Simulation summary

Within DFT (r2SCAN), K₂Zn₃AlF₁₂ in R3̄m is found to have a field gradient Vzz (K) of -0.41 ×10²¹ V/m², a field gradient's asymmetry (K) of 0.00, a quadrupole coupling size (K) of 0.599 MHz, a highest NQR line (K) of 0.300 MHz, a field gradient Vzz (Zn) of -3.57 ×10²¹ V/m² and a field gradient's asymmetry (Zn) of 0.14. Rb₂Se₅ in P2₁2₁2₁ was studied in r2SCAN+rVV10 shifted to the HSE06 gap, where its calculated onset above band gap equals 0.13 eV, its onset of direct absorption at 10 per μm equals 2.04 eV, its direct absorption at 589 nm equals 13 per μm and its efficiency of an ideal solar cell 0.5 μm thick by direct absorption equals 25.4 %. MgHf₂Co₂Ir₂Al in P4̄m2 was studied in DFT (r2SCAN), where its shear modulus equals 83.2 GPa, its Young's modulus equals 216 GPa, its Poisson ratio equals 0.30, its density equals 12.5 g/cm³, its hydrostatic bulk modulus equals 177 GPa and its universal anisotropy index equals 0.32. LiCaTiF₆ in Cc was studied in hybrid DFT (HSE06), where its calculated band gap equals 3.39 eV. Within DFT (r2SCAN), ScTaAg in P4/nmm is found to have an absorption of a small sphere in water (400 to 700 nm) of 14 μm²/μm³ and an absorption of a small sphere in water (700 to 1350 nm) of 5.2 μm²/μm³. Ca₂MgIr₂ in Immm was studied in DFT (r2SCAN), where its absorption of a small sphere in water (400 to 700 nm) equals 19 μm²/μm³ and its absorption of a small sphere in water (700 to 1350 nm) equals 6.1 μm²/μm³. Sc₂Rh₅B₂P in P4/mbm was studied in DFT (r2SCAN), where its states at the Fermi level per eV per atom of its element (Sc 3d) equals 0.24, its states at the Fermi level per eV per atom of its element (Rh 4d) equals 0.25, its states at the Fermi level per eV per atom of its element (B 2p) equals 0.11 and its states at the Fermi level per eV per atom of its element (P 3p) equals 0.20. Within DFT (r2SCAN), MgHf3Pd12 in P4/mmm is found to have a volume of 15.7 Å³ per atom. Within DFT (r2SCAN), BaCu₄As₂ in Cmmm is found to have a bulk modulus of 69 GPa. Na₂UTiO₆ in R3 was studied in DFT (r2SCAN), where its formation energy equals -2.95 eV per atom. AgPd3F9 in C2/c was studied in DFT (r2SCAN), where its nearest neighbours (Pd–F) equals 1.94 Å and its nearest neighbours (Ag–F) equals 2.15 Å. Within r2SCAN+U, vanadium(IV) oxide in Pca2₁ is found to have a hole mass (along b) of 1.4 m_e, a hole mass (along c) of 2.5 m_e and a hole mass (along a) of 6.5 m_e. Mg₂Ir₃P in R3̄m was studied in DFT (r2SCAN), where its formation energy equals -0.52 eV per atom. NaInPo₂ in I4/mcm was studied in r2SCAN+rVV10 shifted to the HSE06 gap, where its refractive index at 589 nm (across c) equals 4.06 and its refractive index at 589 nm (along c) equals 5.20. Within DFT (r2SCAN), ordered Zr₂In₀.₅Al₀.₅N in P6̄m2 is found to have a plasma frequency of 3.62 eV, a rms Fermi velocity of 4.92 ×10⁵ m/s, a resistivity times mean free path of 19.7 ×10⁻¹⁶ Ω m², a lowest plasma frequency of 2.60 eV, a highest plasma frequency of 4.03 eV and a resistivity times mean free path along best axis of 16.5 ×10⁻¹⁶ Ω m². Within DFT (r2SCAN), Mg₆RhIr in Pmm2 is found to have a volume of 17.2 Å³ per atom. Within r2SCAN+rVV10, Tl₆O₂Se in P31m is found to have a nearest neighbours (Tl–O) of 2.52 Å and a nearest neighbours (Tl–Se) of 2.90 Å. Within r2SCAN+rVV10, C₃H₁₂F₃N in Pnma is found to have an energy above hull of 80 meV/atom, a cohesive energy of 3.79 eV/atom and a density of 1.33 g/cm³. AgPd₂S₄ in Fd3̄m was studied in DFT (r2SCAN), where its unscreened plasma energy of free electrons equals 2.80 eV, its lowest plasmon equals 19.56 eV, its sunlight absorbed by an opaque piece equals 53 %, its daylight through a 10 nm film equals 27 % and its mean interband ε2 from 800 to 2500 nm equals 11. Li4ZnBr6 in Cc was studied in DFT (r2SCAN), where its r2SCAN gap without the coupling equals 4.80 eV. Cd₂FeGeO₄ in P1 was studied in r2SCAN+U, where its bulk modulus equals 87 GPa. Within DFT (r2SCAN), Ba₃Zn₂In₃ in C2/m is found to have a reflectance (450 nm) of 45 %, a reflectance (550 nm) of 53 %, a reflectance (633 nm) of 58 % and a reflectance (650 nm) of 59 %. Y₂AgZn₄Al₃ in P4̄m2 was studied in DFT (r2SCAN), where its electrons per atom (filled shells, Al 3p) equals 3.0 and its band centre from the Fermi level (filled shells, Al 3p) equals -2.74 eV. olivine-type Mn₂SiSe₄ was studied in DFT (r2SCAN), where its Curie Weiss temperature equals -276 K. Experiment gives it a Curie-Weiss temperature of -336 K (by magnetic susceptibility, on a polycrystal). Within r2SCAN+rVV10, C₃H₁₀NO₃P in P2₁ is found to have a formation energy of -0.70 eV per atom. Within DFT (r2SCAN), WPd6Pt2 in C2/m is found to have a states at Fermi level with spin-orbit coupling of 0.68 per eV per atom. Within r2SCAN+rVV10 shifted to the HSE06 gap, AgCN₄H₄ in P1̄ is found to have a refractive index at long wavelengths of 1.95, an electronic permittivity of 3.79, a refractive index at 589 nm of 2.00, a birefringence at long wavelengths of 0.620, a birefringence at 589 nm of 0.697 and a Abbe number of 22. Within DFT (r2SCAN), MoRh₂Pd in Pmmn is found to have a mean interband ε2 from 800 to 2500 nm of 62. Within DFT (r2SCAN), Cr₂RuSe₄ in P1̄ is found to have a largest spin moment within a sphere of 2.43 μB. Within DFT (r2SCAN), Dy3FeGaS7 in P63 is found to have a field gradient Vzz (Fe) of 15.4 ×10²¹ V/m², a field gradient's asymmetry (Fe) of 0.11, a field gradient Vzz (Ga) of -0.39 ×10²¹ V/m², a field gradient's asymmetry (Ga) of 0.50, a quadrupole coupling size (Ga) of 1.62 MHz and a highest NQR line (Ga) of 0.841 MHz. NiAu3Zn in Cmcm was studied in DFT (r2SCAN), where its states at the Fermi level per eV per atom of its element (Ni 3d) equals 0.95, its states at the Fermi level per eV per atom of its element (Au 5d) equals 0.095 and its states at the Fermi level per eV per atom of its element (Zn 3d) equals 0.007. YCuGeSe₃ in Cmcm was studied in DFT (r2SCAN), where its electrons per atom (filled shells, Y 4d) equals 1.9, its electrons per atom (filled shells, Cu 3d) equals 9.6, its band centre from the valence band top (filled shells, Cu 3d) equals -2.72 eV, its electrons per atom (filled shells, Ge 4s) equals 1.9, its band centre from the valence band top (filled shells, Ge 4s) equals -7.37 eV and its electrons per atom (filled shells, Ge 4p) equals 1.8.